Simulation summary

Within optB88-vdW, orthorhombic BaFePdP2 (F222) is found to have a density of states within about 0.4 eV of the Fermi energy of 0.615 states/eV per atom and a highest spin moment of any atom of 1.679 μ_B.
Within DFT-PBEsol, monoclinic BaSrZrS4 (P2_1/m) is found to have a conduction-band effective mass of 0.65 m₀.
orthorhombic NiFe3O6 (Cmmm) (-3% uniaxial strain along [001]) was studied in AM05, where its density of states within about 0.2 eV of the Fermi energy equals 0.800 states/eV per atom, its degree of spin polarisation around EF equals 6.12 % and its highest spin moment of any atom equals 3.079 μ_B.
beta-WP2 (+2.25% shear strain between [001] and [100]) was studied in OFR2, where its density of states within about 0.2 eV of the Fermi energy equals 0.176 states/eV per atom, its strain energy Es equals 3.697 meV/atom and its shear stress σs equals 3.561 GPa.
Within MACE-MPA-0 (machine-learned potential), Cd5Se4Te (I4/mmm) is found to have a G_VRH of 22.89 GPa, a VRH-averaged elastic modulus E of 59.50 GPa, a stiffness matrix element C11 of 79.28 GPa, a stiffness matrix element C12 of 36.30 GPa, a stiffness matrix element C13 of 32.45 GPa and a stiffness matrix element C33 of 84.04 GPa.
Within PBEsol+DMFT, hexagonal Nb4GaC2P (P-6m2) (at 4.5 GPa) is found to have a maximum PM-phase persistent d-shell moment of 0.050 μ_B, a maximum equal-time d-shell moment of 1.691 μ_B and a quasiparticle mass renormalisation of 1.065.
Hf6NiGa2 (P-62m) (-0.5% uniaxial strain along [0001]) was studied in DFT-PBEsol, where its computed bandgap equals 0.00 eV.
C24H56BiI9N4 (P-1) (+1.5% uniaxial strain along [010]) was studied in DFT-HSE06 (remark: doubtful: the cell may not be fully relaxed), where its lattice parameter a equals 8.728 Å and its c equals 14.44 Å. In experiments on C24H56BiI9N4 (P-1), a = 8.535, b = 10.204, c = 14.076 Å (290 K, X-ray diffraction, on the paper's own axes).
triclinic BaAg2GeSSe3 (P1) was studied in DFT-r2SCAN, where its directionally averaged hole effective mass (harmonic mean) equals 0.401 m₀.
tetragonal PtNi4 (I4/m) (+2.4% biaxial strain in the (001) plane, other dimensions held) was studied in DFT-PBEsol, where its mean nearest-neighbour distance equals 2.534 Å, its shortest center-to-vertex distance in the Ni coordination polyhedron equals 2.524 Å and its longest Ni bond length in the first coordination shell equals 2.620 Å.
AsSe2 (R-3m) was studied in HSE06+D3(BJ), where its atomic volume equals 21.6 Å³ per atom.
Within DFT-HSE06, trigonal AuAgCl6 (P312) (+2.25% biaxial strain in the (0001) plane) is found to have an εzz (z normal to the (0001) plane) of -1.514 %.
Within DFT-HSE06, rhombohedral PdPt3Se8 (R-3) (+2.4% biaxial strain in the (0001) plane, other dimensions held) is found to have a computed bandgap of 0.00 eV.
orthorhombic Ba2In2O5 (Ima2) (-2% uniaxial strain along [010]) was studied in r2SCAN+D3(BJ), where its conduction-band effective mass equals 0.28 m₀.
rhombohedral Sc3YSe3S3 (R3) was studied in MS0, where its conduction-band effective mass equals 1.18 m₀.
tetragonal HfCo2Ni2In3 (P-4m2) was studied in MACE-MPA-0 (machine-learned potential) (remark: without LO-TO splitting), where its highest Γ-point phonon frequency equals 200 1/cm.